{"formula": "rhombohedral BiSbSeTe2", "sg": "R3m", "xc": "LAK", "remark": "doubtful: it includes the strain energy of another functional's geometry", "formation energy [eV per atom]": -0.14}
{"formula": "orthorhombic SnSi2Ge3(0 1 0)", "sg": "Imm2", "case": "hydrogen-terminated film, 6.1 Å thick", "xc": "HSEsol", "computed band gap [eV]": 1.57}
{"formula": "monoclinic molybdenum disulphide (MoS2)", "sg": "Cm", "xc": "DFT (LDA)", "volume [Å³ per atom]": 16.8, "experimental value": "MoS2 (R3m): volume 17.73 Å³/atom (diffraction)"}
{"formula": "hcp aluminum(0001)", "sg": "P6_3/mmc", "case": "slab thickness = 4.7 Å", "xc": "MS2", "computed band gap [eV]": 0.00, "experimental value": "bulk Al (Fm-3m): band gap 0 eV (a metal, no gap)"}
{"formula": "nickel (Ni)", "case": "(1 1 1) facet, slab thickness = 12.2 Å", "xc": "RPBE", "work function [eV]": 4.89, "experimental value": "work function 5.35 eV (fcc, (111) face)"}
{"formula": "orthorhombic Pb4Pt(0 0 1)", "sg": "Ccce", "case": "slab thickness = 13.4 Å", "xc": "PET-OMAD-S (machine-learned potential)", "surface energy [J/m²]": 0.59}
{"formula": "tetragonal AlIn6As7", "sg": "I-4m2", "case": "neutral vacancy on the As sublattice (VAs) (site 2 of 4), vs. pure elements, 28 atoms/cell", "xc": "SevenNet-l3i5 (machine-learned potential)", "formation energy [eV]": 1.87}
{"formula": "monoclinic BiHg3SbS2Cl8", "sg": "Cm", "xc": "rVV10", "electron effective mass [electron masses]": 1.53}
{"formula": "In3Ga2P5", "sg": "I-4m2", "case": "(100) surface, 4.1 Å film", "xc": "PBE+D3", "electron affinity [eV]": 4.06}
{"formula": "trigonal LiNa5F6", "sg": "P-3m1", "case": "neutral vacancy on the Na sublattice (VNa) (site 3 of 3), calculated in a cell of 36 atoms", "xc": "DFT-PBE", "remark": "doubtful", "net spin moment of the cell [μB]": 1}
{"formula": "gamma-copper iodide", "sg": "F-43m", "case": "neutral vacancy on the Cu sublattice (VCu), supercell of 32 atoms, under copper-rich conditions", "xc": "PET-MAD-S 1.6 (machine-learned potential)", "formation energy [eV]": -0.60}
{"formula": "ferrite (iron)", "case": "(1 1 0) facet, slab thickness = 4.0 Å", "xc": "MEAM (force field)", "surface energy [J/m²]": 2.34, "experimental value": "Fe (δ, Im-3m): mean surface energy 2.22 J/m² (high temperature, printed temperature unit doubtful)"}
{"formula": "In2GaPAs2", "sg": "P3m1", "case": "(11-20) surface, 4.2 Å film", "xc": "DFT (r2SCAN)", "remark": "doubtful: it includes the strain energy of another functional's geometry", "surface energy [J/m²]": 0.46}
{"formula": "3R-copper indium oxide(10-10)", "case": "slab thickness = 5.7 Å", "xc": "DFT-PBEsol", "mean distance to the nearest neighbour [Å]": 1.870, "distance between the film's outermost nuclei [Å]": 5.179, "shortest distance between two atoms [Å]": 1.736}
{"formula": "orthorhombic Ta2HfGe6", "sg": "C222", "xc": "DFT-PBEsol", "density of states within about 0.4 eV of the Fermi level [states/eV per atom]": 0.283}
{"formula": "triclinic ordered InSb0.2P0.2As0.6", "sg": "P1", "xc": "RPBE", "computed band gap [eV]": 0.00}